{"compound": "K2Al2SeS3", "space_group": "Cm, No. 8", "method": "HSE06", "calculated energy gap [eV]": 2.92}
{"compound": "AlAg", "space_group": "P-3m1, No. 164", "system": "4 + 4 superlattice", "method": "HSE06", "calculated energy gap [eV]": 0.00}
{"compound": "ScGaGeTe", "space_group": "P2/m, No. 10", "system": "1 + 1 superlattice", "method": "WC", "calculated energy gap [eV]": 0.00}
{"compound": "LaYAl2O6", "space_group": "P4/mmm, No. 123", "system": "1 + 1 superlattice", "method": "PBEsol", "calculated energy gap [eV]": 3.09}
{"compound": "FeCo3Ga2", "space_group": "Cmmm", "method": "PBEsol", "calculated energy gap [eV]": 0.00}
{"compound": "4H-stannic sulfide", "method": "PBEsol+D3(BJ)", "remark": "doubtful: it relaxed to a cell whose proportions differ from the given one's by over 8%", "calculated energy gap [eV]": 0.78, "experiment": "band gap 2.22 eV (4-layer polytype, optical absorption)"}
{"compound": "4H-ZnS", "space_group": "P63mc", "method": "PBEsol+D3(BJ)", "calculated energy gap [eV]": 2.04, "experiment": "band gap 3.85 eV (4H)"}
{"compound": "Ta6RhSb", "space_group": "P-4m2, No. 115", "system": "2 + 2 superlattice", "method": "MS-B86bl", "calculated energy gap [eV]": 0.00}
{"compound": "Hg4SeTe3", "space_group": "P3m1", "method": "HSE06", "calculated energy gap [eV]": 0.00}
{"compound": "Y2Co4SiGe", "space_group": "Amm2, No. 38", "system": "1 + 1 superlattice", "method": "PBEsol", "calculated energy gap [eV]": 0.00}
{"compound": "ZnSiSbAs", "space_group": "C2, No. 5", "system": "3 + 3 superlattice", "method": "HSE06", "calculated energy gap [eV]": 1.06}
{"compound": "NbMoIr2Co4", "space_group": "C2, No. 5", "system": "2 + 2 superlattice", "method": "r2SCAN", "calculated energy gap [eV]": 0.00}
{"compound": "KRuO3", "space_group": "Pm-3m, No. 221", "method": "BLYP", "calculated energy gap [eV]": 0.00}
{"compound": "nickel monosilicide (NiSi)", "space_group": "Pmmn, No. 59", "method": "HSE06", "calculated energy gap [eV]": 0.00, "experiment": "NiSi (Pnma): band gap 0 eV (metallic, no gap)"}
{"compound": "MgAl2Se2S2", "space_group": "C2, No. 5", "system": "1 + 1 superlattice", "method": "B3LYP", "calculated energy gap [eV]": 4.35}
{"compound": "Ag2CuNiIn4", "space_group": "P-6m2", "system": "1 + 1 superlattice", "method": "HSE12", "calculated energy gap [eV]": 0.00}
{"compound": "CsAg2BrCl2", "space_group": "Cmcm, No. 63", "method": "r2SCAN", "calculated energy gap [eV]": 2.65}
{"compound": "cadmium(II) selenide (CdSe)", "space_group": "P6_3/mmc, No. 194", "method": "WC", "calculated energy gap [eV]": 0.00, "experiment": "CdSe (hexagonal, P63mc): band gap 1.7 eV"}
{"compound": "L12 TiZn3", "method": "LDA", "calculated energy gap [eV]": 0.00}
{"compound": "Ba2GaNbO6", "space_group": "Fm-3m, No. 225", "method": "HSE06", "calculated energy gap [eV]": 4.93}
{"compound": "ZrTiGe2O8", "space_group": "I-4m2, No. 119", "system": "1 + 1 superlattice", "method": "r2SCAN", "calculated energy gap [eV]": 3.20}
{"compound": "BaAlSnH", "space_group": "P3m1, No. 156", "method": "HSE06", "calculated energy gap [eV]": 1.10}
{"compound": "YScTa2Ir4Sb4", "space_group": "Pm, No. 6", "system": "1 + 1 superlattice", "method": "vdW-DF-C09", "calculated energy gap [eV]": 0.76}
{"compound": "MgMnSe2", "space_group": "P4/nmm, No. 129", "system": "2 + 2 superlattice", "method": "MVS", "remark": "not the ground state", "calculated energy gap [eV]": 0.49}
{"compound": "LiMgYAg", "space_group": "F-43m, No. 216", "system": "1 + 1 superlattice", "method": "HSE06", "calculated energy gap [eV]": 0.00}
{"compound": "scandium(III) nitride (ScN)", "space_group": "P4_2/mnm, No. 136", "method": "SCAN", "calculated energy gap [eV]": 2.41, "experiment": "ScN (Fm-3m): band gap 0.9 eV"}
{"compound": "HfTiCr4", "space_group": "F-43m, No. 216", "system": "1 + 1 superlattice", "method": "HISS", "calculated energy gap [eV]": 0.00}
{"compound": "SnGeTe2", "system": "atomically thin sheet, two layers, parallel, Sn over Te", "method": "mTASK", "remark": "doubtful: the gap is so narrow that the bands may be crossed or inverted", "calculated energy gap [eV]": 0.08}
{"compound": "SiS2", "system": "sheet, two layers, turned 180°, S over a deeper S", "method": "HSE12s", "calculated energy gap [eV]": 2.23}
{"compound": "CoFeAl4", "space_group": "P4/mmm, No. 123", "method": "HSE06", "calculated energy gap [eV]": 0.00}
{"compound": "SnGeSe4", "space_group": "P222_1, No. 17", "system": "2 + 2 superlattice", "method": "DD-PBE0", "calculated energy gap [eV]": 2.35}
{"compound": "VFe", "space_group": "Pm-3m", "method": "r2SCAN", "remark": "doubtful", "calculated energy gap [eV]": 0.00}